[r2SCAN meta-GGA] ZrCo₄P₂ [P4₂/mnm]: largest atomic magnetic moment = 1.18 μ_B, μ0M = 0.00 T, Fermi-level spin polarization magnitude = 0.0 %, magnetic energy difference ΔE = E_other − EFM (lowest-energy other order) = -11 meV per magnetic atom
[DFT (PBE)] hexagonal rhenium diboride, (101̄1) facet: surface energy = 3.71 J/m2
[r2SCAN meta-GGA] KNaOs₂O₆ [Imma]: enthalpy of formation = -1.40 eV atom⁻¹
[r²SCAN+U] Rb4LiFe2O8 [Pmn21]: enthalpy of formation = -1.48 eV atom⁻¹
[r²SCAN+U] Cs₃NiO₂(O₂)₂ [P1̄]: atomic volume = 23.0 Å3/atom
[DFT (PBE)] AlB2-type titanium diboride: atomic volume = 8.6 Å3/atom [experimental value: volume = 8.55 Å³/atom (diffraction)]
[r2SCAN meta-GGA] BiIrF6 [R-3]: mass per unit volume = 7.16 g/cc, cohesive energy per atom = 3.85 eV atom⁻¹
[r2SCAN meta-GGA] LiBi2FeS5 [P2/m]: atomic volume = 24.1 Å3/atom